intermetallic HfMoCu (P4/nmm)
functional: PET-OMat-S (machine-learned potential)
cell volume per atom: 16 Å^3/atom

SC16 GaAs (Pa-3), +0.75% biaxial strain in the (111) plane
functional: PBEsol+D3(BJ)
cell volume per atom: 21 Å^3/atom
experimental value: unstrained GaAs (F-43m): volume 22.59 Å³/atom (diffraction)

La₂NiO₂ (lanthanum nickel oxide) (I4/mmm)
functional: PET-OMat-S (machine-learned potential)
cell volume per atom: 21 Å^3/atom

In3Al2AsSb4 (R3m), -1% biaxial strain in the (0001) plane
functional: r2SCAN+D4
cell volume per atom: 31 Å^3/atom

KNaCdSn (F-43m)
functional: r²SCAN
cell volume per atom: 27 Å^3/atom

Hg2STe (P-4m2), +3% biaxial strain in the (001) plane
functional: HSE06
cell volume per atom: 31 Å^3/atom

epsilon-indium monoselenide, -1% uniaxial deformation along [0001]
functional: PET-MAD-S 1.6+D3(BJ) (machine-learned potential)
cell volume per atom: 29 Å^3/atom

A15 SnTa₃, under biaxial strain of -2.4% in the (001) plane
functional: optB88-vdW
cell volume per atom: 18 Å^3/atom
experimental value: unstrained SnTa3 (Pm-3n): volume 18.36 Å³/atom (diffraction)

In₂CrN₃ (indium chromium nitride) (C2/m)
functional: r²SCAN
cell volume per atom: 12 Å^3/atom

ZnAsSe (P-3m1)
functional: OFR2
cell volume per atom: 25 Å^3/atom

Zn4SeS2Te (Cm), +2.4% uniaxial strain along [100]
functional: HSE06
cell volume per atom: 23 Å^3/atom

intermetallic La₂NiZn (Amm2), under biaxial strain of +1.5% in the (001) plane
functional: HSE06
cell volume per atom: 26 Å^3/atom